We ran PBE on the (11-20) surface of PdAu [R-3m] (8.5 Å film) and found that its electronic DOS in a window of about ±0.2 eV centered on the Fermi energy is 1.005 states/eV per atom.

When delafossite InAgO2 is calculated with PBE, the calculated largest energy gap near the Fermi level is 0.352 eV and the calculated electronic gap between occupied and empty levels is 0.352 eV. As measured, InAgO2 (R-3m) has a band gap of 2.05 eV (3-layer polytype, powder, diffuse reflectance).

When LiGe(001) surface [I41/amd, tetragonal] (5.7-Å-thick slab) is calculated with PBEsol, the work function φ is 3.52 eV.

We ran SCAN on B2O3 [R-3c] and found that its calculated smallest direct gap is 5.697 eV.

When neutral lanthanum on the aluminum site (La_Al) in AlAuLaMg [F-43m, cubic] (32-atom simulation cell, with respect to the elemental phases) is calculated with MACE-MPA-0 (machine-learned potential), the formation enthalpy is 1.06 eV.

When a 2D sheet of ZnCl2 [P42/nmc, tetragonal] (N = 2 layers) is calculated with HSE06@PBE, the ionisation energy is 8.76 eV.

We ran r2SCAN on a neutral In interstitial in In2Al5AsSb6 [P1] (28-atom cell) and found that its calculated largest energy gap near the Fermi level is 0.743 eV and its calculated electronic gap between occupied and empty levels is 0.000 eV.

When a tin dopant on an antimony site (Sn_Sb) in Ga3PAsSb [P3m1, trigonal] (1 out of 4) is calculated with WC (remark: doubtful), the net magnetic moment of the simulation cell (spin only) is 0.001 Bohr magnetons and the maximum atom-resolved spin moment is 0.000 Bohr magnetons.

When a neutral Ir vacancy in IrAgSi2 [Pmn21] (32-atom cell, from the pure elements) is calculated with MACE-MPA-0 (machine-learned potential), the formation enthalpy is 2.06 eV.

We ran LDA on NiPdGeSi(010) surface [Pmn21, orthorhombic] (11.1-Å-thick slab) and found that its surface energy σ is 1.74 J m⁻².

We ran LDA (VWN) on EuGe2-type CaSi2(11-20) surface (11.6-Å-thick slab) (remark: doubtful: it includes the strain energy of another functional's geometry) and found that its surface energy σ is 1.01 J m⁻².

When Fe(111) surface [Fm-3m, cubic] (17.7-Å-thick slab) is calculated with PBE (remark: doubtful), the work function φ is 5.16 eV. When Fe (Im-3m) is measured, the work function is 4.81 eV ((111) face).

When SnHf3Se8 [P-3m1, trigonal] is calculated with PET-MAD-S 1.6 (machine-learned potential) (remark: doubtful: it includes the strain energy of another functional's geometry), the formation enthalpy is -1.22 eV/atom.

When a neutral O interstitial in Na2Be3S4 [P-6m2] (27-atom cell) is calculated with HSE06@PBE, the calculated largest energy gap near the Fermi level is 3.706 eV and the calculated electronic gap between occupied and empty levels is 3.706 eV.

When a sheet of WSe2 is calculated with PET-OMAD-S+D3(BJ) (machine-learned potential), the average in-plane Young's modulus of the sheet is 123.6 N/m.

We ran PBE+D3(BJ) on a sheet of Pt3Se4S2 [R3] (2 layers) (remark: doubtful) and found that its ionisation energy is 4.69 eV.